Simulation summary

- Mn₃Ni₂IrSi₆ [No. 12]: HSE12s calculated band gap 0.00 eV
- HgS [No. 221], on the lattice of PbS: rSCAN calculated band gap 0.00 eV; vs measured: unstrained HgS (red HgS, P3121): band gap = 2.1 eV
- VMoBr6 [R-3]: GGA-PBEsol calculated band gap 0.00 eV
- Rb2ZrI3Br3 [R-3m], at 3 GPa: HSE calculated band gap 2.52 eV
- CdHgSSe [Ima2], +3% biaxial strain in the (001) plane: B3LYP calculated band gap 1.01 eV
- C4H12F4O2Te2Sn2 [P-1]: DD-r2SCANH calculated band gap 5.85 eV
- GaAl₂P₃ [No. 156], -1.6% uniaxial strain along [0001]: r²SCAN calculated band gap 1.77 eV
- Sr3SiO [Pnma], -2.4% biaxial strain in the (001) plane: GGA-PBEsol (remark: doubtful: the gap is so narrow that the bands may be crossed or inverted) calculated band gap 0.14 eV; vs measured: Sr3SiO (Pnma): optical gap = 0.84 eV (from a Tauc plot for a direct gap, at room temperature, by diffuse reflectance, on a pressed powder)
- Hf₄ZrS₁₀ [No. 12], +3% shear strain between [010] and [001]: B3PW91 calculated band gap 2.11 eV
- Zr₈Pt₄Zn₃Hg [No. 71]: DFT-LDA calculated band gap 0.00 eV
- KSe₃ [No. 5]: HSE calculated band gap 2.14 eV
- MgMnMo₂O₈ [No. 3], +0.5% biaxial strain in the (010) plane: HSE calculated band gap 2.59 eV
- Sr₆LiMgIn₄ [No. 12], -0.5% uniaxial strain along [100]: GGA-PBEsol calculated band gap 0.00 eV
- Hf₄ZrS₆Se₄ [No. 156], at 0.5 GPa: HSE06+D3 calculated band gap 1.23 eV
- Sn₄SbAs₂ [No. 1]: GGA-PBEsol calculated band gap 0.00 eV
- MgBeZn₄S₆ [No. 8], +2% uniaxial strain along [100], other dimensions held: EV93 calculated band gap 3.22 eV
- Si13C [Imm2]: r2SCAN0 calculated band gap 1.24 eV
- CoGaGe [No. 129], -2.4% biaxial strain in the (001) plane: PBEsol+SOC calculated band gap 0.00 eV
- W2MoSiC4 [P3m1]: HSE calculated band gap 0.00 eV
- Ba₂SrCaS₄ [No. 10]: HSE calculated band gap 3.14 eV
- Sn₃Si₆C [No. 44]: HSE calculated band gap 0.00 eV
- NaLiInGaS₄ [No. 1]: HSE calculated band gap 1.68 eV
- Zr₂TiPtS₈ [No. 10], +1.2% uniaxial strain along [010]: r2SCANh calculated band gap 1.24 eV
- BaNiO₃ [No. 186], +1.5% biaxial strain in the (0001) plane: HSE calculated band gap 3.15 eV